rhombohedral In₄GaAsSb₄ in R3m, pressure: 1.5 GPa
functional: HISS
remark: doubtful
theoretical lowest direct bandgap: 0.304 eV

Ba2MgAl2As4 in C2/m
functional: sX-LDA
theoretical lowest direct bandgap: 0.851 eV

orthorhombic BaPb₂F₆ (barium lead fluoride) in Immm
functional: r2SCAN0
theoretical lowest direct bandgap: 7.317 eV

orthorhombic CsRbLi₄BiSb in Pmm2, pressure: 2 GPa
functional: vdW-DF2
theoretical lowest direct bandgap: 0.605 eV

cubic Ba₂AuP (barium gold phosphide) in Fm3̄m
functional: HSE06
theoretical lowest direct bandgap: 1.272 eV

rhombohedral CsIF₆ in R3̄, (101̄0) biaxial strain, ε∥ = +2%, ε⊥ = 0
functional: HISS
theoretical lowest direct bandgap: 5.818 eV

rutile MgF₂ in P4₂/mnm
functional: RS-DDH
theoretical lowest direct bandgap: 12.73 eV
lab value: band gap 12.4 eV (reflectance)

delafossite YCuO₂ in R3̄m
functional: WC
theoretical lowest direct bandgap: 2.744 eV

tetragonal BaSe₂S in P4̄2₁m
functional: PBEsol+D3
theoretical lowest direct bandgap: 1.004 eV

cubic TiNH in F4̄3m
functional: HSE06
theoretical lowest direct bandgap: 1.416 eV

orthorhombic BaSr₃SbBr₅ in Imm2, -2.4% (010) biaxial strain
functional: HSE06
theoretical lowest direct bandgap: 1.923 eV

monoclinic Ti₃N₄ (titanium nitride) in C2/m
functional: HSE06
theoretical lowest direct bandgap: 1.247 eV

triclinic Au₂ZnSnS₃Se in P1
functional: PBEsol
theoretical lowest direct bandgap: 0.782 eV

monoclinic SrSnP₂O₈ in C2/m
functional: QSGW
theoretical lowest direct bandgap: 8.301 eV

pseudowollastonite-type SrSiO₃, +1.2% (001) biaxial strain
functional: HSE06
theoretical lowest direct bandgap: 6.443 eV

tetragonal Sr₄SbBiO in I4mm, lattice parameters set to Ba₄SbBiO values
functional: HSE06
theoretical lowest direct bandgap: 1.163 eV

tetragonal ScAlN₂ (scandium aluminum nitride) in P4/mmm, +0.8% (001) biaxial strain
functional: DD-r2SCANH
theoretical lowest direct bandgap: 1.858 eV

rhombohedral GaAlN₂ (gallium aluminum nitride) in R3̄m, +0.8% uniaxial deformation along [112̄0]
functional: HSE03
theoretical lowest direct bandgap: 3.921 eV

ZnO2 in Pa-3
functional: RS-DDH
theoretical lowest direct bandgap: 5.580 eV

trigonal RaCd₂As₂ (radium cadmium arsenide) in P3̄m1
functional: HISS
theoretical lowest direct bandgap: 0.944 eV
mh* (harmonic average over directions): 0.144 m_0

2H-CuAlO₂ in P6₃/mmc, +2% (112̄0) biaxial strain
functional: DD-RSH-CAM
theoretical lowest direct bandgap: 5.076 eV

triclinic LiC₂HO₂ in P1̄, +3% uniaxial deformation along [100]
functional: HISS
theoretical lowest direct bandgap: 5.302 eV

CdMg2S2Se in R3m
functional: r²SCAN
theoretical lowest direct bandgap: 2.160 eV

monoclinic CaAl₂O₄ (calcium aluminum oxide) in P2₁/m, -1.6% (001) biaxial strain
functional: r²SCAN
theoretical lowest direct bandgap: 5.756 eV

tetragonal Rb₂HgO₂ (rubidium mercury oxide) in I4/mmm, -2% (110) biaxial strain
functional: HSE06@PBE
theoretical lowest direct bandgap: 3.750 eV

tetragonal LiAgCl₂ (lithium silver chloride) in I4̄2d
functional: HSE06
theoretical lowest direct bandgap: 4.120 eV

cubic MgCd₃Se₄ (magnesium cadmium selenide) in P4̄3m
functional: DD-r2SCANH
theoretical lowest direct bandgap: 2.516 eV

Cs2PtF4Cl2 in I4/mmm, -2% uniaxial strain along [001]
functional: r²SCAN
theoretical lowest direct bandgap: 2.320 eV

InGaAl2P4 in Amm2, -0.5% biaxial strain in the (001) plane
functional: r²SCAN
theoretical lowest direct bandgap: 1.742 eV

trigonal Ga₃Al₂BAs₆ in P3m1
functional: evGW0@r2SCAN
theoretical lowest direct bandgap: 0.786 eV

ScZnAsO in R-3m, on the lattice of YZnAsO
functional: HISS
theoretical lowest direct bandgap: 1.173 eV

orthorhombic B₅N₃PAs in Imm2, (100) biaxial strain, ε∥ = +4.5%, ε⊥ = 0
functional: HSE06
theoretical lowest direct bandgap: 1.214 eV